Q: What does PET-OMAD-S (machine-learned potential) give for Pb2Cd3ZnSe6 in P4/mmm?
A: The cell volume per atom is 23.8 Å³ per atom.

Q: What does r2SCAN meta-GGA give for Pt$_{2}$RuNiSi$_{4}$ in Pm (remark: doubtful: it includes the strain energy of another functional's geometry)?
A: The formation energy per atom is -0.63 eV atom⁻¹.

Q: What does DFT (PBEsol) give for ZrCu$_{2}$Hg in Fm$\bar{3}$m?
A: The density of states N(E) averaged over approximately E$_{F}$ ± 0.2 eV is 0.349 states/eV per atom and the mean magnitude of the group velocity on the Fermi surface is 5.563 10⁵ m/s.

Q: What does LAK give for SnSiO4 in Cc (+2.4% uniaxial strain along [010], other dimensions held) (remark: doubtful)?
A: The orientationally averaged effective hole mass (harmonic average) is 3.686 m_e.

Task: estimate the DFT (PBEsol) result for FeCo$_{2}$Ni in R$\bar{3}$m (remark: doubtful: it includes the strain energy of another functional's geometry).
Answer: formation energy per atom 0.06 eV atom⁻¹

Task: estimate the revPBE result for MnFeNi2 in Pmmm (on the lattice of MnFePt2).
Answer: net magnetization 0.00 Bohr magnetons per atom

Task: estimate the SevenNet-l3i5 (machine-learned potential) result for In$_{2}$SbAs in P$\bar{4}$m2.
Answer: cell volume per atom 33.0 Å³ per atom

Task: estimate the GW (G0W0@PBE) result for vacancy-ordered double perovskite rubidium chloroplatinate in Fm$\bar{3}$m.
Answer: calculated E$_{g}$ (direct) 4.149 eV

Task: estimate the vdW-DF-C09 result for LiMg$_{2}$Ga in Fm$\bar{3}$m.
Answer: calculated bandgap 0.00 eV

Task: estimate the r2SCAN meta-GGA result for TaReSi in Ima2 (+1.5% biaxial strain in the (100) plane).
Answer: cell volume per atom 15.1 Å³ per atom

Task: estimate the SevenNet-0 (machine-learned potential) result for RuCu$_{9}$Al$_{2}$ in P$\bar{3}$m1.
Answer: elastic stiffness coefficient c$_{11}$ 189.4 GPa, elastic stiffness coefficient c$_{12}$ 111.3 GPa, elastic stiffness coefficient c$_{13}$ 83.50 GPa, elastic stiffness coefficient c$_{33}$ 194.8 GPa and elastic stiffness coefficient c$_{44}$ 13.74 GPa

Task: estimate the DFT (PBEsol) result for lepidocrocite (HFeO$_{2}$) in Cmcm (at 10 GPa) (remark: not the ground state; doubtful: it relaxed to a cell whose proportions differ from the given one's by over 8%).
Answer: density of states N(E) averaged over approximately E$_{F}$ ± 0.2 eV 0.594 states/eV per atom, spin polarization around the Fermi energy -95.65 % and largest local spin magnetic moment μ$_{spin}$ 0.932 μB
Experimentally, HFeO2 (Pnma) has an ordered moment of 4.45 μB (for Fe, at 15 K, by neutron diffraction, on a powder).